Computed values

| Formula | Space group | System | Theory | Remark | Result | measured |
|---|---|---|---|---|---|---|
| CaPd2As4 | I4/mmm | - | PBEsol | - | volume 22.3 Å³/atom | - |
| scheelite SrWO4 | I41/a | +1.6% uniaxial strain along [110] | r2SCAN+D3(BJ) | - | volume 14.6 Å³/atom | - |
| ZrHf$_2$Mo | #123 | - | vdW-DF3-opt1 | - | volume 19.8 Å³/atom | - |
| MgGeN$_2$ | #156 | - | PBEsol | doubtful: the gap is so narrow that the bands may be inverted | hole mass (harmonic mean over directions) 0.343 m_e | - |
| RaIn$_2$Br$_6$ | #146 | - | r2SCAN+D3(BJ) | - | density 4.312 g/cm³; mean distance to the nearest neighbour 2.663 Å; lattice constant a 7.330 Å; lattice constant c 23.21 Å; mean distance from the In site to its 4 nearest neighbours 2.620 Å | - |
| ZrNbAlC | #164 | - | MACE-MPA-0 (machine-learned potential) | - | shear modulus (Hill average) 84.06 GPa; Young's modulus (Hill average) 209.7 GPa; elastic constant C11 241.8 GPa; elastic constant C12 85.88 GPa; elastic constant C13 83.47 GPa; elastic constant C33 254.2 GPa | - |
| 2H-WSe$_2$ | #194 | under +2.25% shear between [1$\bar{1}$00] and [11$\bar{2}$0] | rVV10 | - | energy relative to the unstrained cell 2.334 meV/atom; shear stress 1.555 GPa | - |
| TiV6Ga | Amm2 | on the lattice of TiNb6Ga | r2SCAN+SOC | - | density of states within about 0.2 eV of the Fermi level 1.424 states/eV per atom | - |
| KInSe$_2$ | #164 | - | vdW-DF3-opt1 | - | elastic constant C13 20.14 GPa; elastic constant C33 78.16 GPa; elastic constant C44 22.64 GPa; Poisson's ratio (Hill average) 0.269; longitudinal speed of sound in a polycrystal 3.828 km/s; transverse speed of sound in a polycrystal 2.153 km/s | - |
| CsAlSi | P63/mmc | - | r2SCAN | - | volume 32.7 Å³/atom | - |
| Rh2NiInB | P4/mmm | - | HSE06 | doubtful: it includes the strain energy of another functional's geometry | formation energy -0.53 eV/atom | - |
| CaMg$_5$Se$_6$ | #12 | at 2 GPa | r2SCAN | - | lattice constant a 6.737 Å; lattice constant b 11.67 Å; lattice constant c 6.733 Å; density 4.227 g/cm³; mean distance to the nearest neighbour 2.688 Å; shortest distance from Mg to its first shell of neighbours 2.646 Å | - |
| Mg$_2$AgGaTe$_4$ | #121 | +3% axial strain in the [001] direction | HSE06 | - | mean transverse strain -1.135 % | - |
| LiO | #136 | +0.8% axial strain in the [100] direction | PBEsol | - | volume 9.6 Å³/atom | unstrained LiO (P63/mmc): volume = 8.37 Å³/atom (diffraction) |
| MoN | P63/mmc | -1.2% biaxial strain in the (11-20) plane | SevenNet-0 (machine-learned potential) | without LO-TO splitting | highest zone-center phonon 525 cm-1 | - |
| Ag2MgSnS3Se | Cm | - | HSE06 | - | calculated smallest direct gap 1.478 eV; hole mass (harmonic mean over directions) 0.492 m_e | - |
| MgCd$_2$Cl$_6$ | #12 | - | HSE06+D3(BJ) | without LO-TO splitting | highest zone-center phonon 306 cm-1 | - |
| Rb$_2$H$_4$SeSI$_2$ | #25 | - | HISS | - | calculated band gap 4.95 eV | - |
| NaPSe$_3$ | #12 | - | HSE06 | - | calculated smallest direct gap 2.398 eV | - |
| In$_3$YSb$_2$Se$_6$ | #8 | - | rMS-RPBEl | doubtful: it includes the strain energy of another functional's geometry | formation energy -0.54 eV/atom | - |
| Pd$_2$GeSi | #99 | - | PBEsol | doubtful | mean Fermi velocity 7.077 10⁵ m/s | - |
| YPd | Cmcm | +2.4% uniaxial strain along [010] | MACE-MPA-0 (machine-learned potential) | - | volume 23.0 Å³/atom | - |
| Pb$_2$NiN$_2$ | #139 | at the lattice parameters of Ca$_2$NiN$_2$ | r2SCAN+rVV10 | - | density of states within about 0.4 eV of the Fermi level 0.753 states/eV per atom | - |
| Ni$_3$In$_2$Bi | #187 | - | SevenNet-0 (machine-learned potential) | - | elastic constant C44 22.86 GPa; Poisson's ratio (Hill average) 0.392; longitudinal speed of sound in a polycrystal 3.921 km/s; transverse speed of sound in a polycrystal 1.655 km/s; elastic Debye temperature 211.3 K | - |
| Nb$_2$W$_2$CN$_3$ | #25 | - | PBEsol | - | volume 10.5 Å³/atom | - |
| TaAuAl | P4/nmm | - | r2SCAN+SOC | - | density of states within about 0.2 eV of the Fermi level 0.444 states/eV per atom | - |
| CsNa$_2$Bi | #59 | - | PBEsol | - | density of states within about 0.2 eV of the Fermi level 0.141 states/eV per atom; shear modulus (Hill average) 5.94 GPa; Young's modulus (Hill average) 15.15 GPa; Poisson's ratio (Hill average) 0.274; longitudinal speed of sound in a polycrystal 2.176 km/s; transverse speed of sound in a polycrystal 1.214 km/s | - |
| YHfCu | #129 | - | PBEsol | - | lowest optical phonon at the zone centre (negative if imaginary) 83.18 cm⁻¹ | - |
| BeZnGe2As4 | I-42m | - | r2SCAN | - | formation energy -0.23 eV/atom | - |
| GaSiO$_3$ | #162 | - | SevenNet-0 (machine-learned potential) | - | shear modulus (Hill average) 52.83 GPa; Young's modulus (Hill average) 137.6 GPa; elastic constant C11 225.7 GPa; elastic constant C12 84.63 GPa; elastic constant C13 53.94 GPa; elastic constant C33 210.1 GPa | - |
| FeSi-type RuSi | - | - | CHGNet 0.3.0 (machine-learned potential) | - | lowest optical phonon at the zone centre (negative if imaginary) 50.46 cm⁻¹ | - |
| La$_2$SH$_4$ | #166 | - | r2SCAN | - | formation energy -1.21 eV/atom | - |